First-principles data

When InYKCsCl₆ in R3, rhombohedral is calculated with LDA (remark: doubtful: it includes the strain energy of another functional's geometry), the formation energy is -2.03 eV per atom. We ran r2SCAN+SOC on AlNiRuMo in F4̄3m, cubic and found that its magnetic moment is 0.32 μB per atom. We ran LDA on delafossite silver indium oxide in R3̄m, rhombohedral (+2.4% [11̄00] uniaxial strain) and found that its calculated smallest direct gap is 1.041 eV. Experiment gives unstrained AgInO2 (3-layer polytype, R-3m) a smallest direct gap of 3.0 eV (powder, diffuse reflectance). When Ga₄Re₃MnSi₄ in I4mm, tetragonal (+1.5% [110] uniaxial strain) is calculated with HSE06, the calculated smallest direct gap is 1.153 eV.